| crystal | space group | system | observed | functional | atomic volume [A^3/atom] |
|---|---|---|---|---|---|
| GeSc2SeTe3 | Imm2, no. 44 | uniaxial strain ε = +1.5% along [001] | - | DFT-PBEsol | 26.9 |
| AgCu2Ge (silver copper germanide) | Pm, no. 6 | uniaxial strain ε = -3% along [010] | - | DFT-PBE | 14.7 |
| Ni2AgIn3 | Cmmm | - | - | DFT-PBEsol | 18.3 |
| TaV4Si3 | I4/mcm | - | - | revTPSS | 13.5 |
| Ta2NbN3 (tantalum niobium nitride) | Imm2, no. 44 | - | - | DFT-r2SCAN | 11.4 |
| CaPbTi2O6 (calcium lead titanium oxide) | P4/mmm, no. 123 | P = 2 GPa | - | DFT-PBE | 12.0 |
| CdBeSeTe | P3m1 | - | - | MACE-MPA-0 (machine-learned potential) | 26.2 |
| cubic perovskite CsCdF3 | Pm-3m | - | - | DFT-r2SCAN | 17.9 |
| PbZnTe2 (lead zinc telluride) | P-6m2, no. 187 | P = 0.5 GPa | - | PET-MAD-S 1.6+D3(BJ) (machine-learned potential) | 37.0 |
| Sc3InN4 (scandium indium nitride) | C2/m, no. 12 | (001)-plane biaxial strain: +1% | - | SevenNet-0 (machine-learned potential) | 11.9 |
| HfNbTi2O8 | C222 | - | - | PET-OMat-S (machine-learned potential) | 12.9 |
| TaNbN2 (tantalum niobium nitride) | Pmm2, no. 25 | - | - | DFT-r2SCAN | 10.8 |
| 1T-tin diselenide | P-3m1, no. 164 | uniaxial strain ε = +0.5% along [1-100] | unstrained SnSe2 (P-3m1): volume 25.74 Å³/atom (diffraction) | MACE-MPA-0+D3(BJ) (machine-learned potential) | 25.8 |
| PtCuAl4 | Cmmm | at 9 GPa | - | DFT-r2SCAN | 15.7 |
| Cu2AuGa intermetallic | Fm-3m, no. 225 | - | - | PET-OMat-S (machine-learned potential) | 14.3 |
| InBN2 | Pmm2, no. 25 | - | - | r²SCAN+rVV10 | 12.3 |
| MnFe2Pd3Ni6 intermetallic | Pm, no. 6 | - | - | MACE-MPA-0 (machine-learned potential) | 12.6 |
| MoWP2I2 | P-6m2, no. 187 | - | - | PBE+D3(BJ) | 19.9 |
| cubic perovskite SrNbO3 | - | (001)-plane biaxial strain: +1% | unstrained SrNbO3 (Pnma): volume 13.07 Å³/atom (diffraction) | PET-MAD-S 1.6 (machine-learned potential) | 13.4 |
| Si7C3Ge4 | Imm2, no. 44 | P = 5 GPa | - | GFN1-xTB (tight binding) | 16.5 |
| Ta3SnS6 | P63/mcm | - | - | MACE-MPA-0 (machine-learned potential) | 21.6 |
| RbYV2O6 (rubidium yttrium vanadium oxide) | P4/mmm, no. 123 | - | - | PET-OMat-S (machine-learned potential) | 11.9 |
| zinc-blende SiGe | F-43m | - | - | DFT-PBEsol | 21.5 |
| Pb7S4Se3 | R-3m | R-3m order with 43% unlike pairs | - | AM05 | 27.0 |